With DFT-LDA, we obtain for the yttrium carbide Y5C [No. 12] a density of states within about 0.4 eV of the Fermi level of 1.161 states/eV per atom.
With SCAN, we obtain for FeSi-type PdAl (strained +2.25% in shear between [110] and [001]) a density of states within about 0.2 eV of the Fermi level of 0.251 states/eV per atom.
With DFT (PBEsol), we obtain for Sr2CdCu [R3m] a resistivity times mean free path, ρλ (mean over directions) of 17.27 10⁻¹⁶ Ω m², a resistivity times mean free path, ρλ (in the basal plane) of 16.07 10⁻¹⁶ Ω m², a resistivity times mean free path, ρλ (along c) of 20.28 10⁻¹⁶ Ω m², a Poisson's ratio (Hill average) of 0.342, a longitudinal speed of sound in a polycrystal of 2.726 km/s and a transverse speed of sound in a polycrystal of 1.337 km/s.
With PET-OMAD-S (machine-learned potential), we obtain for Zr2Si2TeSe [No. 99] a volume of 19.5 Å³/atom.
Calculations on K2NaSbO4 [No. 82] with r2SCAN meta-GGA yield a mean electron mass of 0.48 m_e.
Calculations on the aluminum indium gold oxide AlIn2AuO6 [No. 2] with HSE06 hybrid DFT yield a calculated smallest direct gap of 3.591 eV, a shear modulus (Hill average) of 77.20 GPa, a Young's modulus (Hill average) of 202.5 GPa, a Poisson's ratio (Hill average) of 0.312, a longitudinal speed of sound in a polycrystal of 5.888 km/s and a transverse speed of sound in a polycrystal of 3.079 km/s.
With DFT (PBEsol), we obtain for akimotoite (MgSiO3) (-1.5% strain applied along the [1-100] axis) (remark: without LO-TO splitting) a top optical phonon of 784 cm-1. In experiments on unstrained MgSiO3 (R-3), the highest zone-centre phonon is 802 cm⁻¹ (powder, 293 K, Raman spectroscopy).
With SCAN, we obtain for NiAl [Pmmn] a density of states within about 0.4 eV of the Fermi level of 0.434 states/eV per atom.
Calculations on TiRhPdCu [Pmmm] with PET-OMAD-S (machine-learned potential) yield an energy of formation of -0.57 eV/atom.
Calculations on Rb2Cs2Zn4As3P [No. 8] with PET-MAD-S 1.6 (machine-learned potential) yield a bulk modulus of 35 GPa.
Calculations on La2ZnCd3 [P-6m2] with HSE06 hybrid DFT yield a density of states within about 0.4 eV of the Fermi level of 0.677 states/eV per atom, a shear modulus (Hill average) of 24.35 GPa, a Young's modulus (Hill average) of 62.16 GPa, a highest zone-centre vibration of the computed cell of 144.3 cm⁻¹, an energy of mixing from LaCd2 and LaZn2 in the P6/mmm structure of 15.42 meV/atom and a Poisson's ratio (Hill average) of 0.276.
Calculations on Mg4Al3GaAs4O4 [No. 1] with DFT-LDA yield a volume of 16.3 Å³/atom.